Calculated properties

pyrite-type RhSe2 in Pa-3 by PBEsol → unit-cell edge length a 5.989 Å [lab value: a = 5.982 Å (diffraction)]
D019 YAl3 in P63/mmc by RPBE → heat of formation -0.43 eV/atom [lab value: formation enthalpy = -185.6 kJ/mol, or -0.4809 eV/atom (Calvet calorimetry)]
monoclinic RbAuI3 in C2/m by optB88-vdW → volume per atom 40.5 A^3/atom [lab value: volume = 40.85 Å³/atom (295 K, diffraction)]
rock-salt CaSe in Fm-3m by r²SCANh → theoretical direct band gap 4.09 eV [lab value: smallest direct gap = 4.9 eV (NaCl structure, 2 K, at X)]